First-principles data

aluminum nitride, 2D form / DFT-r2SCAN (remark: without LO-TO splitting) / highest zone-center phonon 895 cm⁻¹
HfZrCl6 [P312], at 3 GPa / DFT (LDA) / volume 20.1 Å³ per atom
beta-indium monoselenide / DFT (LDA) / elastic constant C33 50.51 GPa / elastic constant C44 10.95 GPa
MgCd2S3 [P63mc], at 6 GPa / DFT-PBEsol / volume 22.0 Å³ per atom
WS2, sheet / DFT-PBEsol / ionization energy 5.70 eV
Al3GaP4 [Cm], +3.6% uniaxial strain along [010] / DFT-PBEsol / longest distance from Al to its first shell of neighbours 2.391 Å / mean transverse strain -0.937 %
alpha-tin [Fd-3m] / GFN1-xTB (tight binding) (remark: without LO-TO splitting) / highest zone-center phonon 214 cm⁻¹; vs expt.: Sn (alpha (diamond cubic), Fd-3m): highest zone-centre phonon = 196.7 cm⁻¹ (film, 300 K, Raman mapping)
hexagonal rhenium diboride [P63/mmc], +1% uniaxial strain along [1-100] / DFT-PBEsol / density of states within about 0.2 eV of the Fermi level 0.211 states/eV per atom / energy relative to the unstrained cell 1.687 meV/atom / uniaxial stress, positive in tension 5.959 GPa
InAg7O4 [C2/m], at 20 GPa / vdW-DF-C09 / volume 14.0 Å³ per atom
Hf3Nb3Al2C4 [P3m1], at 8 GPa / SevenNet-0 (machine-learned potential) / volume 14.0 Å³ per atom
ScAl4GaN6 [P3m1] / DFT (LDA) / bulk modulus 196 GPa
ZrVSiGe [Pmm2] / DFT-PBEsol / formation energy -0.39 eV per atom
Tl2AlGaSe2Te2, 2D form / SCAN (remark: doubtful) / ionization energy 5.79 eV
Cu2InGaO4 [P-3m1], -1.2% biaxial strain in the (0001) plane / PBEsol+U / theoretical band gap 0.68 eV
GeSc2SeTe3 [Imm2] / DFT-PBE / volume 28.1 Å³ per atom
ZrTaSi2 [P21/m] / DFT-PBEsol / density of states within about 0.2 eV of the Fermi level 0.459 states/eV per atom